DFT results

Compound & Symmetry & Case & experiment & Method & Remark & Result \\
\hline
hexagonal perovskite Ba5O15Ta4 & - & - & - & vdW-DF3-opt2 & - & heat of formation -3.27 eV atom⁻¹ \\
CSnZr2 MAX phase & - & - & - & optB86b-vdW & - & incompressibility 136 GPa \\
orthorhombic perovskite NaO3Os & - & - & bulk modulus 152 GPa (orthorhombic perovskite, synchrotron XRD compression to 41 GPa) & optB86b-vdW & - & incompressibility 160 GPa \\
1T-PtS2 & P-3m1 & - & - & PBE+D3 & the same as without the splitting, since it is a metal in PBE+D3 & highest zone-center phonon frequency with LO-TO splitting 331 1/cm \\
chalcopyrite CuGaSe2 & - & - & bulk modulus 71 GPa (chalcopyrite) & r2SCAN+D4 & - & incompressibility 73 GPa \\
C14 HfAl2 & P63/mmc & - & - & DFT (r2SCAN) & - & cell volume per atom 17.0 Å³ per atom \\
Ca12Al14O33 & I-4 & - & - & r2SCAN+D4 & - & cell length a 11.974 Å; lattice parameter c 11.877 Å \\
α-O2Te & P4_12_12 & - & a = 4.79 Å (α (paratellurite), single crystal) & LAK & - & cell length a 4.889 Å; lattice parameter c 7.832 Å \\
ClCrO & Pmmn & - & bulk modulus 29 GPa (orthorhombic FeOCl-type layered ambient phase, single crystal, single-crystal x-ray diffraction in diamond anvil cell) & vdW-DF3-opt2 & - & incompressibility 46 GPa \\
LuPrSe3 & Cmcm & on the r2SCAN+rVV10 structure & - & DD-r2SCANH & 4f levels left out & calculated minimum direct band gap 1.84 eV \\
scheelite-type CaMoO4 & I4_1/a & on the r2SCAN structure & band gap 4.5 eV (tetragonal scheelite, single crystal, optical absorption) & HISS & - & calculated bandgap energy 5.60 eV \\
Ni3S2 & R32 & - & formation enthalpy -203 kJ/mol (trigonal, 298 K) & DFT (PBE) & - & heat of formation -0.37 eV atom⁻¹ \\
α-F2HK & - & - & volume 13.68 Å³/atom (diffraction) & vdW-DF-cx & - & cell volume per atom 13.8 Å³ per atom \\
Cl4W & C2/m & - & - & SCAN & - & cell volume per atom 24.2 Å³ per atom \\
trirutile CoO6Ta2 & - & - & - & DFT (PBE) & - & spin moment of cobalt 2.49 Bohr magnetons \\
cubic NZr & - & - & C44 138 GPa (295 K, neutron scattering) & DFT (PBE) & - & C33 530 GPa; C44 117 GPa; C66 117 GPa \\